## Pd4Au4Bi [I4/mmm]
DFT-r2SCAN results
V/N: 17.2 Å³ per atom

## Mg2Hg2STe3 [Pm]
PET-OMat-S (machine-learned potential) results
V/N: 32.8 Å³ per atom

## In2B2As3Sb [Cm]
DFT-PBEsol results
V/N: 21.0 Å³ per atom

## FeIr2Ni8 [C2/m]
PET-OMat-S (machine-learned potential) results
V/N: 11.6 Å³ per atom

## W4S6TeSe [Pm]
MACE-MPA-0+D3(BJ) (machine-learned potential) results
V/N: 18.9 Å³ per atom

## CdMg2HgS3Se [Amm2]
DFT-PBEsol results
V/N: 24.6 Å³ per atom

## Bi2Sb3GaTe9 [Cm]
r²SCAN+D3(BJ) results
V/N: 32.8 Å³ per atom

## NiNbO4 [C2/m]
DFT-r2SCAN results
V/N: 11.9 Å³ per atom

## FeCoNi8 [P4/m]
DFT-HSE06 results
V/N: 11.3 Å³ per atom

## CrRu2Zn [P4/mmm]
DFT-PBEsol results
V/N: 12.8 Å³ per atom

## BaPt2CuGa4 [R-3m]
DFT-PBEsol results
V/N: 18.8 Å³ per atom

## GeTe [Fmmm]
vdW-DF results
remark: doubtful: it relaxed to a cell whose proportions differ from the given one's by over 8%
V/N: 34.1 Å³ per atom
lab value: GeTe (Fm-3m): volume = 27.27 Å³/atom (diffraction)

## Li2AlGaTeSe3 [P1]
DFT-r2SCAN results
V/N: 24.8 Å³ per atom

## HfCo4Ga3 [P4/mmm]
MACE-MPA-0 (machine-learned potential) results
V/N: 12.8 Å³ per atom

## ordered Ta0.5Nb0.5As2 [P2/m]
PET-OMat-S (machine-learned potential) results
V/N: 18.5 Å³ per atom

## Cd2ZnSe3 [P31m]
DFT-r2SCAN results
V/N: 26.7 Å³ per atom

## Au4InPbSb2 [Fmmm]
DFT-HSE06 results
V/N: 23.7 Å³ per atom

## ZnCd3Ga2N2O4 [P1]
DFT-r2SCAN results
V/N: 13.8 Å³ per atom

## BaO3 [Aea2]
r²SCAN+D3(BJ) results
V/N: 16.5 Å³ per atom

## LaGaSbBi [C2221]
DFT-r2SCAN results
V/N: 29.1 Å³ per atom

## HfTiSnSe6 [Cm]
HSE06+D3 results
V/N: 25.1 Å³ per atom

## Sn2BO3Br [P321]
DFT-PBEsol results
V/N: 18.9 Å³ per atom

## MgPd3P [P21/m]
DFT-PBEsol results
V/N: 15.3 Å³ per atom

## ZrTiVN4 [Cmc21]
DFT-r2SCAN results
V/N: 10.1 Å³ per atom